Simulation summary

When Ag3SbTe3 (Pnma) is calculated with r2SCAN+rVV10, the bulk modulus B is 24 GPa.
When Mg₇ReO₆(O₂)₅ (#1) is calculated with r²SCAN, the bulk modulus B is 120 GPa.
When Sc₃TlB (#221) is calculated with LDA, the bulk modulus B is 88 GPa.
When CoCdIn₂ (#136) is calculated with r2SCAN+rVV10, the bulk modulus B is 82 GPa.
We ran r2SCAN+rVV10 on AgHg₂BS₄ (#82) and found that its bulk modulus B is 76 GPa.
We ran r2SCAN+rVV10 on Co₃Pd₅ (#65) and found that its bulk modulus B is 189 GPa.
We ran r²SCAN on Nb₃Si (#82) and found that its bulk modulus B is 185 GPa.
We ran r²SCAN on Cr2AlC MAX phase (P63/mmc) and found that its bulk modulus B is 167 GPa. As measured, Cr2AlC (P63/mmc) has a bulk modulus of 138 GPa (polycrystal, ultrasonic speeds of sound).
When Mg₂ZnS₃ (#36) is calculated with r²SCAN, the bulk modulus B is 65 GPa.
We ran r²SCAN on Sr4AlTaO8 (Cmmm) and found that its bulk modulus B is 138 GPa.
We ran r²SCAN on Ca₇SnN₆ (#72) and found that its bulk modulus B is 86 GPa.
We ran r2SCAN+U on brownmillerite Ca₂Co₂O₅ (#57) and found that its bulk modulus B is 132 GPa.